## rhombohedral CdHg2Zn2S5 (space group R3m)
DFT (PBEsol) results
elastic constant C33: 122.1 GPa
elastic constant C44: 18.07 GPa
Poisson's ratio (Hill average): 0.356
longitudinal speed of sound in a polycrystal: 3.966 km/s
transverse speed of sound in a polycrystal: 1.876 km/s
elastic Debye temperature: 222.1 K

## rhombohedral BaRhPd2Ga4 (space group R-3m)
DFT (PBEsol) results
elastic constant C33: 107.3 GPa
elastic constant C44: 37.10 GPa
Poisson's ratio (Hill average): 0.321
longitudinal speed of sound in a polycrystal: 4.008 km/s
transverse speed of sound in a polycrystal: 2.057 km/s
elastic Debye temperature: 257.8 K

## tetragonal LaRuNAs (space group P4/nmm)
DFT (PBEsol) results
elastic constant C33: 310.9 GPa
elastic constant C44: 72.92 GPa
Poisson's ratio (Hill average): 0.291
longitudinal speed of sound in a polycrystal: 5.627 km/s
transverse speed of sound in a polycrystal: 3.057 km/s
elastic Debye temperature: 395.4 K

## tetragonal Ti5Ga11 (space group P4mm)
DFT (PBEsol) results
elastic constant C33: 210.1 GPa
elastic constant C44: 73.58 GPa
Poisson's ratio (Hill average): 0.235

## trigonal La2Pd6Sn (space group P-3m1)
DFT (PBEsol) results
elastic constant C33: 149.3 GPa
elastic constant C44: 14.29 GPa
Poisson's ratio (Hill average): 0.396
longitudinal speed of sound in a polycrystal: 3.923 km/s
transverse speed of sound in a polycrystal: 1.629 km/s
elastic Debye temperature: 204.1 K

## rhombohedral Cd4SnS3Te2 (space group R3m)
DFT (PBEsol) results
elastic constant C33: 95.61 GPa
elastic constant C44: 30.48 GPa
Poisson's ratio (Hill average): 0.330
longitudinal speed of sound in a polycrystal: 3.916 km/s
transverse speed of sound in a polycrystal: 1.972 km/s
elastic Debye temperature: 230.8 K

## tetragonal Ti4IrAu (space group P4/mmm)
DFT (PBEsol) results
elastic constant C33: 187.1 GPa
elastic constant C44: 107.2 GPa
Poisson's ratio (Hill average): 0.310
longitudinal speed of sound in a polycrystal: 5.106 km/s
transverse speed of sound in a polycrystal: 2.681 km/s
elastic Debye temperature: 355.9 K

## rhombohedral Ra2AsI (space group R-3m)
DFT (PBEsol) results
elastic constant C33: 34.58 GPa
elastic constant C44: 15.37 GPa
Poisson's ratio (Hill average): 0.280
longitudinal speed of sound in a polycrystal: 2.605 km/s
transverse speed of sound in a polycrystal: 1.440 km/s
elastic Debye temperature: 135.4 K

## trigonal RuIr2Si2 (space group P-3m1)
DFT (PBEsol) results
elastic constant C33: 325.4 GPa
elastic constant C44: 126.6 GPa
Poisson's ratio (Hill average): 0.315
longitudinal speed of sound in a polycrystal: 5.555 km/s
transverse speed of sound in a polycrystal: 2.889 km/s
elastic Debye temperature: 400.5 K

## tetragonal BaCuSi (space group P4/nmm)
DFT (PBEsol) results
elastic constant C33: 16.25 GPa
elastic constant C44: 7.11 GPa
Poisson's ratio (Hill average): 0.227
longitudinal speed of sound in a polycrystal: 2.871 km/s
transverse speed of sound in a polycrystal: 1.706 km/s
elastic Debye temperature: 187.7 K

## rhombohedral B3N2As (space group R32)
rVV10 results
elastic constant C33: 29.89 GPa
elastic constant C44: 1.36 GPa
Poisson's ratio (Hill average): 0.243

## tetragonal Sc2GeSe (space group P4/mmm)
r2SCAN meta-GGA results
elastic constant C33: 205.3 GPa
elastic constant C44: 42.96 GPa
Poisson's ratio (Hill average): 0.255
longitudinal speed of sound in a polycrystal: 5.599 km/s
transverse speed of sound in a polycrystal: 3.211 km/s
elastic Debye temperature: 386.7 K

## hexagonal Ca2Pd3Sb (space group P63/mmc)
DFT (PBEsol) results
elastic constant C33: 178.7 GPa
elastic constant C44: 29.92 GPa
Poisson's ratio (Hill average): 0.314
longitudinal speed of sound in a polycrystal: 4.561 km/s
transverse speed of sound in a polycrystal: 2.374 km/s
elastic Debye temperature: 293.7 K

## hexagonal ZrRhAs (space group P-62m)
r2SCAN meta-GGA results
elastic constant C33: 267.8 GPa
elastic constant C44: 91.19 GPa
Poisson's ratio (Hill average): 0.347
longitudinal speed of sound in a polycrystal: 5.429 km/s
transverse speed of sound in a polycrystal: 2.628 km/s
elastic Debye temperature: 344.8 K

## rhombohedral W6Ag (space group R-3)
DFT (PBEsol) results
elastic constant C33: 500.6 GPa
elastic constant C44: 99.62 GPa
Poisson's ratio (Hill average): 0.328
longitudinal speed of sound in a polycrystal: 4.918 km/s
transverse speed of sound in a polycrystal: 2.487 km/s
elastic Debye temperature: 330.9 K

## rhombohedral Sc2IrPt3 (space group R-3m)
HSE06 hybrid DFT results
elastic constant C33: 338.1 GPa
elastic constant C44: 65.63 GPa
highest zone-centre vibration of the computed cell: 263.9 cm⁻¹
Poisson's ratio (Hill average): 0.328
longitudinal speed of sound in a polycrystal: 4.725 km/s
transverse speed of sound in a polycrystal: 2.390 km/s

## tetragonal Mo4Cr3 (space group I4/mmm)
DFT (PBEsol) results
elastic constant C33: 478.3 GPa
elastic constant C44: 88.75 GPa
Poisson's ratio (Hill average): 0.321
longitudinal speed of sound in a polycrystal: 6.701 km/s
transverse speed of sound in a polycrystal: 3.438 km/s
elastic Debye temperature: 479.9 K

## trigonal MgLaNi2As2 (space group P-3m1)
DFT (PBEsol) results
elastic constant C33: 148.8 GPa
elastic constant C44: 56.55 GPa
Poisson's ratio (Hill average): 0.286
longitudinal speed of sound in a polycrystal: 5.154 km/s
transverse speed of sound in a polycrystal: 2.823 km/s
elastic Debye temperature: 365.3 K

## hexagonal MgYRh (space group P-62m)
DFT (PBEsol) results
elastic constant C33: 111.8 GPa
elastic constant C44: 48.11 GPa
Poisson's ratio (Hill average): 0.332
longitudinal speed of sound in a polycrystal: 4.715 km/s
transverse speed of sound in a polycrystal: 2.365 km/s
elastic Debye temperature: 290.7 K

## trigonal MoCo3Si5 (space group P3m1)
DFT (PBEsol) results
elastic constant C33: 332.1 GPa
elastic constant C44: 88.25 GPa
Poisson's ratio (Hill average): 0.304
longitudinal speed of sound in a polycrystal: 7.404 km/s
transverse speed of sound in a polycrystal: 3.926 km/s
elastic Debye temperature: 555.5 K

## tetragonal Ni9Si2Sb (space group P4/mmm)
HISS results
elastic constant C33: 333.8 GPa
elastic constant C44: 124.5 GPa
Poisson's ratio (Hill average): 0.303

## rhombohedral Ga2Al5P4Sb3 (space group R3m)
DFT (PBEsol) results
elastic constant C33: 137.1 GPa
elastic constant C44: 31.53 GPa
Poisson's ratio (Hill average): 0.274
Vickers hardness (empirical estimate): 5.383 GPa

## trigonal NbW4AlN6 (space group P3m1)
DFT (PBEsol) results
elastic constant C33: 588.6 GPa
elastic constant C44: 56.31 GPa
Poisson's ratio (Hill average): 0.379

## tetragonal LaPt4Au8 (space group I4/mmm)
HSE03 results
elastic constant C33: 175.2 GPa
elastic constant C44: 45.51 GPa
Poisson's ratio (Hill average): 0.374

## Ti4FePd3 (space group P4/mmm)
DFT (PBEsol) results
elastic constant C33: 275.3 GPa
elastic constant C44: 56.76 GPa
Poisson's ratio (Hill average): 0.358
longitudinal speed of sound in a polycrystal: 5.595 km/s
transverse speed of sound in a polycrystal: 2.631 km/s
elastic Debye temperature: 362.5 K

## rhombohedral VRu3Te6 (space group R-3)
DFT (PBEsol) results
elastic constant C33: 138.1 GPa
elastic constant C44: 70.77 GPa
highest zone-centre vibration of the computed cell: 234.6 cm⁻¹
Poisson's ratio (Hill average): 0.259
longitudinal speed of sound in a polycrystal: 4.399 km/s
transverse speed of sound in a polycrystal: 2.510 km/s

## tetragonal BaPt4B4 (space group I4/m)
DFT (PBEsol) results
elastic constant C33: 230.7 GPa
elastic constant C44: 32.94 GPa
Poisson's ratio (Hill average): 0.380
longitudinal speed of sound in a polycrystal: 4.428 km/s
transverse speed of sound in a polycrystal: 1.947 km/s
elastic Debye temperature: 272.1 K

## tetragonal cupric oxide (space group P42/mmc)
DFT (PBEsol) results
elastic constant C33: 371.7 GPa
elastic constant C44: 10.55 GPa
Poisson's ratio (Hill average): 0.430
longitudinal speed of sound in a polycrystal: 5.636 km/s
transverse speed of sound in a polycrystal: 1.976 km/s
elastic Debye temperature: 303.8 K
experimental value: CuO (C2/c): Poisson's ratio 0.31 (polycrystal, measured elastic data extrapolated to full density), Debye temperature 390 K (calorimetric, low-temperature heat capacity)

## TaTi2Mo5 (space group P42/mmc)
DFT (PBEsol) results
elastic constant C33: 348.8 GPa
elastic constant C44: 45.80 GPa
highest zone-centre vibration of the computed cell: 292.1 cm⁻¹
Poisson's ratio (Hill average): 0.377
longitudinal speed of sound in a polycrystal: 5.496 km/s
transverse speed of sound in a polycrystal: 2.443 km/s

## Hg4STe3 (space group P-4m2)
SOGGA results
elastic constant C33: 56.07 GPa
elastic constant C44: 18.01 GPa
Poisson's ratio (Hill average): 0.370

## tetragonal Hf2Ta3Nb2C7 (space group I4mm)
DFT (PBEsol) results
elastic constant C33: 697.9 GPa
elastic constant C44: 183.4 GPa
Poisson's ratio (Hill average): 0.213

## tetragonal Pt4In (space group I4/m)
DFT (PBEsol) results
elastic constant C33: 289.4 GPa
elastic constant C44: 61.16 GPa
Poisson's ratio (Hill average): 0.394
longitudinal speed of sound in a polycrystal: 4.027 km/s
transverse speed of sound in a polycrystal: 1.683 km/s
elastic Debye temperature: 225.7 K